1. Mg3SeTe2 in Imm2: r²SCAN volume 31.0 Å³ per atom
2. monoclinic As1 Ga1 In1 Sb1 in Pm: MS2 volume 28.4 Å³ per atom
3. tetragonal Ba1 O6 Pb1 Zr2 in I4mm, -0.8% biaxial strain in the (001) plane: PET-OMAD-S (machine-learned potential) volume 14.4 Å³ per atom
4. monoclinic Cl16 Ga4 Hg11 P4 in C2/m: DFT-LDA volume 27.4 Å³ per atom; vs lab value: volume = 29.07 Å³/atom (293 K, diffraction)